We ran DFT-LDA on GaP (P42/mnm) and found that its V/N is 21 Å^3/atom. In experiments on GaP (F-43m), the volume is 20.24 Å³/atom (diffraction).
When ordered K₀.₅Na₀.₅ZnBi (P4mm, No. 99) is calculated with GGA-PBEsol (remark: without LO-TO splitting), the highest optical phonon frequency at Γ is 163 cm-1.
When Hf₄PdAl (I422, No. 97) is calculated with PET-OMat-S (machine-learned potential) (remark: without LO-TO splitting), the highest optical phonon frequency at Γ is 338 cm-1.
When AsNO (Cc, No. 9) is calculated with r²SCAN, the V/N is 15 Å^3/atom.